Compound & Space group & Case & Theory & Result & lab value \\
\hline
LiGaSe2 (lithium gallium diselenide) & Cm & - & PBE & mass density 4.025 g cm⁻³; average nearest-neighbor distance 2.412 angstrom & LiGaSe2 (Pna21): density 4.24 g/cm³ (single crystal, calculated from X-ray cell) \\
Al4Ni3Rh & P4/mmm & - & PBEsol & density of states within about 0.2 eV of the Fermi energy 0.336 states/eV per atom & - \\
Ba3Mg2Hf3Sb10 & Amm2 & - & r2SCAN+rVV10 & density of states within about 0.4 eV of the Fermi energy 0.511 states/eV per atom & - \\
MgO & Fm-3m & at 4.5 GPa & TPSS & average electron effective mass 0.37 m_e & - \\
Hf2W2Se7Te & P3m1 & - & PBE+D3(BJ) & mass density 8.669 g cm⁻³; average nearest-neighbor distance 2.622 angstrom; a 3.481 angstrom; length of lattice vector c 25.64 angstrom; average distance from the Hf site to its 6 nearest neighbors 2.646 angstrom & - \\
NaCl-type mercury(II) sulfide & - & at 2 GPa & PBE & a 5.524 angstrom; mass density 9.166 g cm⁻³; average nearest-neighbor distance 2.762 angstrom; d_min(Hg–first shell) 2.762 angstrom; longest Hg bond length in the first coordination shell 2.762 angstrom; volume change -2.745 % & HgS (cinnabar, P3121) at ambient pressure: density 8.12 g/cm³ (293 K) \\
NaRbO8Br2 & R3m & - & optB86b-vdW & calculated band-gap energy 2.14 eV & - \\
ZnMgO2 & P3m1 & - & PBE & calculated lowest direct bandgap 1.717 eV & ZnMgO2 (alloy, P63mc): band gap 4.5 eV (film) \\